Simulation summary

trigonal CaS3Sn2 [P-3m1] by r2SCAN+rVV10 => E_form -1.08 eV per atom
Zr2GaSi3 [Pmma], (013) surface by r²SCAN => specific surface energy 1.74 J/m^2
Ti2ZnN [C2/m] by r²SCAN => calculated energy band gap 0.00 eV
orthorhombic AgBiNb4W2 [Cmcm] by r²SCAN => cell volume per atom 19.5 Å³/atom
MgZrTa2O8 [C2/c] by r²SCAN => static εr 20.5 [experiment: MgZrTa2O8 (alloy, P2/c): static permittivity 22.76 (microwave dielectric measurement)]
YZnAsO [P4/nmm] by HSE06 => calculated direct gap Eg^dir 1.81 eV, calculated band gap with SOC 1.71 eV, density 5.89 g/cm3, E_compound − E_competing phases -15 meV/atom [experiment: band gap 1.9 eV (optical)]
tetragonal Ba2GeNiO3Sc [P4/nmm] by r2SCAN+rVV10 => incompressibility 90 GPa
monoclinic Al4O7Sr [C2/c] by r²SCAN => cell volume per atom 13.1 Å³/atom [experiment: volume 13.03 Å³/atom (diffraction)]
C15 Cr2Nb [Fd-3m] by r²SCAN => cell volume per atom 13.8 Å³/atom [experiment: volume 14.13 Å³/atom (diffraction)]
cubic InNaTe5Zn3 [P213] by r2SCAN+rVV10 => calculated energy band gap 1.37 eV
orthorhombic Al2N4SiZn [Pmn21] by r2SCAN+rVV10 => cell volume per atom 10.3 Å³/atom
monoclinic F2Mg3Nb4O12 [C2/c] by r²SCAN => E_form -3.10 eV per atom